We ran PBE on MgCd3S4 (space group R3m) (+2.4% uniaxial strain along [0001], other dimensions held) and found that its calculated band-gap energy is 1.5 eV.
When hexagonal perovskite cesium magnesium chloride (-3% biaxial strain parallel to (0001)) is calculated with PBE, the calculated band-gap energy is 5.3 eV. When unstrained CsMgCl3 (P63/mmc) is measured, the band gap is 8.5 eV.
We ran PBEsol on monoclinic Ni4B3 (-1.5% biaxial strain parallel to (100)) and found that its calculated band-gap energy is 0.0 eV.
When K2TaNbO6 (space group Fm-3m) is calculated with GW (G0W0@PBEsol), the calculated band-gap energy is 3.0 eV. In the lab, KTa0.5Nb0.5O3 (alloy) shows a band gap of 3.6 eV.
We ran PBE on Na3BiSbCl9 (space group P3m1) and found that its calculated band-gap energy is 2.5 eV.
We ran PBEsol on CuCd (space group Pm-3m) (+1.5% biaxial strain parallel to (001)) and found that its calculated band-gap energy is 0.0 eV.
We ran HSE03 on MgSc2HfO6 (space group P-3m1) and found that its calculated band-gap energy is 4.5 eV.
We ran PBEsol on MoReSe3Te (space group P3m1) (under an applied pressure of 6 GPa) and found that its calculated band-gap energy is 0.0 eV.
When CdHgSSe (space group P3m1) (-1% biaxial strain parallel to (0001)) is calculated with PBE0, the calculated band-gap energy is 1.2 eV.
When Mg5CdO6 (space group Cm) is calculated with PBE, the calculated band-gap energy is 2.2 eV.
We ran PBEsol on Co2OTe (space group P3m1) (+2.4% uniaxial strain along [11-20]) and found that its calculated band-gap energy is 0.0 eV.
When SrZrO2Se (space group P4/mmm) is calculated with r2SCANh, the calculated band-gap energy is 3.1 eV.